Within r²SCAN, orthorhombic Ce1 H6 Y2 (Immm, No. 71) is found to have a net moment of 0.00 μB/atom.
orthorhombic Al1 Co5 Si2 (Immm, No. 71) was studied in PBEsol, where its volume equals 10.6 Å³/atom.
Within r2SCAN+rVV10, triclinic O3 Se2 Te2 (P1, No. 1) is found to have an energy of formation of -0.69 eV/atom.
monoclinic iron monoxide (FeO) (P2$_{1}$/c, No. 14) was studied in r²SCAN, where its spin polarisation of a current along its best direction equals 0.00 %, its largest altermagnetic splitting equals 0.00 eV, its mean altermagnetic splitting equals 0.000 eV and its lead of the best altermagnetic order over the best other equals -20.6 meV per magnetic atom.
Within r2SCAN+rVV10, AuSnBO4 (P21/c) is found to have a density of 8.21 g/cm³, an energy above competing phases of 99 meV/atom and a cohesive energy of 5.25 eV/atom.
Within r2SCAN+U, tetragonal Ba2 O24 Re3 Sr6 Ti5 (P4/mmm, No. 123) is found to have a gain of the lowest order found, collinear or not, over the try's own of 0.0 meV per magnetic atom, a gain of a non-collinear order with the crystal held of 0.0 meV per magnetic atom, a gain of a non-collinear order over the lowest collinear one of 0.0 meV per magnetic atom, a gain of a non-coplanar order over the lowest flat or collinear one of 0.0 meV per magnetic atom, a lead of the lowest order, collinear or not, over parallel spins of 347 meV per magnetic atom and a magnetisation with spins free to turn of 0.00 T.
Within r2SCAN+rVV10, tetragonal Mn2 P2 Sr1 (I4/mmm, No. 139) is found to have a largest atomic moment of 3.60 μB, a magnetisation of 0.00 T and a lead of parallel spins over the best other order of -441 meV per magnetic atom.
wurtzite cadmium(II) telluride was studied in HSEsol, where its volume equals 34.0 Å³/atom. As measured, CdTe (F-43m) has a volume of 34.01 Å³/atom (diffraction).
Within r2SCAN+U, monoclinic Ir1 Ni1 O6 Sr2 (C2/m, No. 12) is found to have an energy of formation of -2.01 eV/atom.
orthorhombic Be1 Mn3 O4 (Pmn2$_{1}$, No. 31) was studied in r2SCAN+U, where its energy of formation equals -2.20 eV/atom.
Ga2Se (P-1) was studied in the learned potential PET-MAD, at its own relaxed structure and not DFT's, where its volume in a learned potential, at its own relaxed structure equals 23.68 Å³ per atom, its formation energy in a learned potential, at its own relaxed structures equals -0.420 eV per atom and its energy above rivals in a learned potential, at its own relaxed structures equals 44 meV per atom.
monoclinic Ag5 S3 (C2, No. 5) was studied in r2SCAN+rVV10, where its density equals 6.65 g/cm³ and its states at Fermi level equals 0.08 per eV per atom.
wurtzite-stannite copper cadmium germanium sulfide (Pmn2$_{1}$, No. 31) was studied in r²SCAN, where its shear modulus equals 30 GPa and its Young's modulus equals 79 GPa.
black orthorhombic caesium lead iodide was studied in G0W0 from r2SCAN (with r2SCAN's spin-orbit coupling added), where its theoretical least direct gap by G0W0 with spin-orbit coupling equals 1.97 eV and its theoretical excess of the least direct gap over the band gap by G0W0 with spin-orbit coupling equals 0.00 eV.
monoclinic Ga1 Mg1 N3 Zn2 (Cm, No. 8) was studied in r²SCAN, where its energy of formation equals -0.42 eV/atom.
Within r²SCAN, orthorhombic Ca2 Gd2 O5 (Cmcm, No. 63) is found to have an energy of formation of -3.43 eV/atom.